DFT results

When a neutral Mg vacancy (site 1 of 3) in Mg3CdZn3O7 (space group Cm) (28-atom cell) is calculated with HSE06 hybrid DFT (remark: doubtful), the calculated widest DOS gap near the Fermi level EF is 0.886 eV.

When Ga5P4Sb (space group Cm) is calculated with r2SCAN+rVV10, the calculated widest DOS gap near the Fermi level EF is 1.049 eV and the calculated gap between the highest occupied and lowest unoccupied levels is 1.049 eV.

When In substituting for Zr in Rb2ZrCl4Br2 (space group I4/m) (1 in 4) is calculated with SCAN0, the calculated widest DOS gap near the Fermi level EF is 4.441 eV and the maximum local spin moment is 0.172 μB. Experiment gives undoped Rb2ZrCl4Br2 (alloy, Fm-3m) an optical gap of 3.78 eV (optical band gap).

We ran RS-DDH on the magnesium hafnium tin oxide Mg2HfSnO6 (space group R3) and found that its calculated widest DOS gap near the Fermi level EF is 6.644 eV and its calculated gap between the highest occupied and lowest unoccupied levels is 6.644 eV.

When a P_{Ga} center in delafossite CuGaO2 (space group R-3m) (P doping level: 25%) is calculated with HSE06 hybrid DFT, the calculated widest DOS gap near the Fermi level EF is 2.405 eV and the calculated gap between the highest occupied and lowest unoccupied levels is 2.405 eV. Experimentally, undoped CuGaO2 (R-3m) has a band gap of 2.55 eV (powder, optical absorption).

When LN-type ZnTiO3 is calculated with HISS, the calculated widest DOS gap near the Fermi level EF is 5.389 eV and the calculated gap between the highest occupied and lowest unoccupied levels is 5.389 eV. As measured, ZnTiO3 (R-3) has a band gap of 3.06 eV.

We ran PBE0 on CuC2N3 (space group Cmcm) and found that its calculated widest DOS gap near the Fermi level EF is 4.119 eV and its calculated gap between the highest occupied and lowest unoccupied levels is 4.119 eV.

When Mn substituting for Si in chalcopyrite MgSiAs2 (space group I-42d) (1 in 8) is calculated with r2SCAN meta-GGA, the calculated widest DOS gap near the Fermi level EF is 0.939 eV and the calculated gap between the highest occupied and lowest unoccupied levels is 0.000 eV. Measurements on undoped MgSiAs2 (I-42d) find a band gap of 1.83 eV.

We ran GW (G0W0@r2SCAN) on a V_{O}[0] center in magnesium zinc oxide MgZnO2 (space group I-42d) (32-atom supercell at +0.75% (001) epitaxial strain) and found that its calculated widest DOS gap near the Fermi level EF is 3.252 eV and its calculated gap between the highest occupied and lowest unoccupied levels is 3.252 eV. Experimentally, MgZnO2 (alloy, P63mc) has a band gap of 4.5 eV (film).

When chalcopyrite CuGaS2 is calculated with DFT-LDA, the calculated widest DOS gap near the Fermi level EF is 1.060 eV and the calculated gap between the highest occupied and lowest unoccupied levels is 1.060 eV. In the lab, it shows a band gap of 2.5 eV (10 K, free-exciton photoluminescence).

We ran HISS on the strontium calcium tungsten nitride Sr2CaWN4 (space group Pmn21) and found that its calculated widest DOS gap near the Fermi level EF is 3.602 eV and its calculated gap between the highest occupied and lowest unoccupied levels is 3.602 eV.

We ran AM05 on a Sb_{Cu} center in ilmenite-type CuVO3 (space group R-3) (1 of 8 replaced) and found that its calculated widest DOS gap near the Fermi level EF is 0.288 eV and its calculated gap between the highest occupied and lowest unoccupied levels is 0.000 eV.

We ran HSE06 hybrid DFT on a Cd_{Ga} center (site 2 of 4) in In2Ga4P5As (space group P3m1) (1 of 16 replaced) and found that its calculated widest DOS gap near the Fermi level EF is 1.464 eV and its calculated gap between the highest occupied and lowest unoccupied levels is 0.000 eV.

When H2PbAlO2F3 (space group P-1) is calculated with r2SCAN+rVV10, the calculated widest DOS gap near the Fermi level EF is 5.023 eV and the calculated gap between the highest occupied and lowest unoccupied levels is 5.023 eV.

We ran PBEsol+D3 on a C_{P} center (site 1 of 6) in indium aluminum phosphide InAlP2 (space group Pm) (1 of 12 replaced) and found that its calculated widest DOS gap near the Fermi level EF is 1.254 eV and its calculated gap between the highest occupied and lowest unoccupied levels is 0.000 eV. As measured, Al0.5In0.5P (alloy, F-43m) has a smallest direct gap of 2.61 eV (film, 6e+17 carriers per cm³, p-type cladding layer in laser structure, photoreflectance).

We ran DFT-LDA on alpha-cristobalite GeO2 (space group P41212) and found that its calculated widest DOS gap near the Fermi level EF is 3.348 eV and its calculated gap between the highest occupied and lowest unoccupied levels is 3.348 eV. In the lab, GeO2 (rutile, P42/mnm) shows a band gap of 4.68 eV (10 K, optical absorption).

When cubic Cs2AgBiCl6 is calculated with vdW-DF3-opt2, the calculated widest DOS gap near the Fermi level EF is 1.643 eV and the calculated gap between the highest occupied and lowest unoccupied levels is 1.643 eV. Experimentally, it has a band gap of 2.77 eV (cubic double perovskite, powder, optical absorption).

When chalcopyrite CuGaSe2 is calculated with r2SCANh, the calculated widest DOS gap near the Fermi level EF is 1.190 eV and the calculated gap between the highest occupied and lowest unoccupied levels is 1.190 eV. In the lab, it shows a band gap of 1.68 eV (chalcopyrite).

When a Pb_{Sn} center in SnC2O4 (space group C2/c) (1 of 6 replaced) is calculated with HSE06 hybrid DFT, the calculated widest DOS gap near the Fermi level EF is 3.750 eV and the calculated gap between the highest occupied and lowest unoccupied levels is 3.750 eV.

When the magnesium mercury zinc telluride MgHgZn3Te5 (space group Cm) is calculated with sX-LDA, the calculated widest DOS gap near the Fermi level EF is 1.128 eV and the calculated gap between the highest occupied and lowest unoccupied levels is 1.128 eV.

When wurtzite BeO (space group P63mc) is calculated with HSE06 hybrid DFT, the calculated widest DOS gap near the Fermi level EF is 9.586 eV and the calculated gap between the highest occupied and lowest unoccupied levels is 9.586 eV. In experiments on it, the band gap is 10.6 eV.

When a Pb_{Rh} center in RhBO3 (space group R-3c) (1 of 8 replaced) is calculated with HSE06 hybrid DFT, the calculated widest DOS gap near the Fermi level EF is 1.464 eV and the calculated gap between the highest occupied and lowest unoccupied levels is 0.000 eV.

When Mg3NiO4 (space group Pm-3m) is calculated with GGA-PBEsol, the calculated widest DOS gap near the Fermi level EF is 1.117 eV and the calculated gap between the highest occupied and lowest unoccupied levels is 1.117 eV.

When a Si_{Ge}[0] center (site 3 of 4) in Ge5Si3 (space group Amm2) (48-atom simulation cell) is calculated with GW (G0W0@r2SCAN), the calculated widest DOS gap near the Fermi level EF is 0.795 eV and the calculated gap between the highest occupied and lowest unoccupied levels is 0.795 eV.